Simulation summary

orthorhombic molybdenum nickel boride / r2SCAN / V/N: 10.2 Å³ per atom [lab value: volume = 10.23 Å³/atom (diffraction)]
Mg3Hg2Se5 (space group No. 119) / PBEsol / electron effective mass: 0.09 m_0
MgZn3O4 (space group No. 65) / HSE06+BSE / index of refraction at 589 nm (excitons included): 2.091
WO3 (space group Pm-3m), +2.25% shear strain between [001] and [110] / r2SCAN / calculated min. direct gap: 1.969 eV [lab value: unstrained WO3 (P21/c): smallest direct gap = 3.5 eV (direct optical gap, photoelectrochemical)]
Na2SnGeBr6 (space group No. 146) / r2SCAN (remark: doubtful: the cell's symmetry or starting geometry may have kept it from a lower structure) / ΔHf: -1.23 eV/atom
KRhTe2 (space group No. 164) / rev-vdW-DF2 / electron effective mass: 0.26 m_0
B3 beryllium selenide, +3% biaxial strain in the (001) plane, other dimensions held / HSE06+BSE / index of refraction at 589 nm (excitons included): 2.647
BeHg3Se2Te2 (space group No. 25) / PBEsol (remark: without LO-TO splitting) / highest optical phonon frequency at Γ: 425 cm^-1
Ta4AuIn3 (space group No. 123) / HSE06 / calculated Eg: 0.00 eV
3R-tungsten disulphide / HSE06 / calculated min. direct gap: 2.329 eV [lab value: smallest direct gap = 2.06 eV (3R, 77 K, A exciton transition energy, exciton binding not added)]
Ti2NbSi2 (space group No. 127), +1.5% uniaxial strain along [110] / HSE06 / calculated Eg: 0.00 eV
Ba2Au (space group No. 164) / r2SCAN / unit-cell parameter a: 4.767 Å / c-axis lattice parameter: 7.694 Å / D_calc: 5.172 g/cc / average nearest-neighbour interatomic distance: 3.270 Å
ZrZnIn2 (space group No. 123) / PBEsol / lowest zone-center optical phonon frequency (negative if imaginary): 108.4 cm^-1
Al6AsN5 (space group No. 157) / HSE06 / calculated Eg: 3.97 eV
CuZn2Ge (space group No. 25) / r2SCAN / D_calc: 7.544 g/cc / average nearest-neighbour interatomic distance: 2.601 Å / unit-cell parameter a: 2.932 Å / unit-cell parameter b: 4.104 Å / c-axis lattice parameter: 4.882 Å / average of the 12 shortest interatomic distances from the Ge site: 2.781 Å
BaNiZnF6 (space group No. 149) / MACE-MPA-0 (machine-learned potential) (remark: without LO-TO splitting) / highest optical phonon frequency at Γ: 420 cm^-1